Formula & Space group & Case & Theory & Remark & Result & experimental value \\
\hline
Sn4As3 & R-3m & - & PBEsol & - & lattice constant a 4.082 Å; lattice constant c 35.90 Å; density 6.728 g/cm³; mean distance to the nearest neighbour 2.802 Å; shortest distance between two atoms 2.763 Å & a = 4.09, c = 36.06 Å (laitakarite type) \\
Be2 Mg2 O5 Zn1 & #44 & - & MACE-MPA-0+D3(BJ) (machine-learned potential) & - & volume 9.6 Å³ per atom & - \\
ordered AlAs$_{0.5}$Sb$_{0.5}$ & #160 & - & MACE-MPA-0 (machine-learned potential) & - & volume 26.4 Å³ per atom & - \\
romarchite (SnO) & - & 2D sheet, N = 5 layers & r2SCAN+D3(BJ) & - & calculated band gap 0.29 eV & SnO (P4/nmm): optical gap = 4.2 eV (nanostructure, 1 layer, electron energy-loss onset) \\
ordered Hg$_{0.5}$Zn$_{0.5}$S & #160 & (11-20) surface plane, 7.9 Å thick layer & PBEsol & - & electron affinity 4.48 eV & - \\
Mg4ZnO5 & C2/m & Li substituting for Mg (site 1 of 2), 12.5% Li & PBEsol & doubtful: the moment doesn't fit the electron count, so bands are partly filled on this k-mesh & net spin moment of the cell 0.662 μB; largest spin moment on one atom 0.085 μB & - \\
Hf2 Ni1 Ru1 & #123 & - & PET-OMat-S (machine-learned potential) & without LO-TO splitting & top optical phonon 179 cm⁻¹ & - \\
Ge2 N2 O1 & - & film, in (110) orientation,, thickness of about 9 Å, with substitution of the outermost N by P & HSEsol & - & calculated band gap 1.21 eV & - \\
W3Mo2 & C2/m & (100) surface, 19.2 Å film & r2SCAN & - & density of states within about 0.2 eV of the Fermi level 0.611 states/eV per atom & - \\
Hf2ZrS6 & C2/m & sheet, 1 layer & SevenNet-l3i5+D3(BJ) (machine-learned potential) & - & energy of formation -1.59 eV per atom & - \\
Br4 K2 Pt1 & #123 & neutral vacant platinum site, biaxial ε$_∥$ = +2.4%, (001) plane in the ordered lattice's basis, cell size 28 atoms & AM05 & - & calculated gap between filled and empty levels 0.000 eV & - \\
ordered Hf$_{0.5}$Zr$_{0.5}$O$_2$ & #7 & nitrogen dopant on an oxygen site (site 2 of 4), with 12.5% nitrogen & r2SCAN & - & net spin moment of the cell 1 μB & - \\
K & #225 & neutral oxygen at an interstitial site, 27-atom supercell & PBE+D3(BJ) & - & density of states within about 0.4 eV of the Fermi level 0.687 states/eV per atom & - \\
CaCu5-type LaNi$_5$ & - & potassium dopant on a lanthanum site, with 16.7% potassium & PBEsol & - & density of states within about 0.4 eV of the Fermi level 1.129 states/eV per atom; spin polarisation near the Fermi level -31.84 %; net spin moment of the cell 8.904 μB; largest spin moment on one atom 0.357 μB & - \\
ordered CdSe$_{0.5}$Te$_{0.5}$ & #156 & (11-20) surface plane, 11.1 Å thick layer & LDA & - & ionization potential 5.56 eV & - \\
InAlSeTe & - & sheet & PW91 & doubtful & electron affinity 4.45 eV & - \\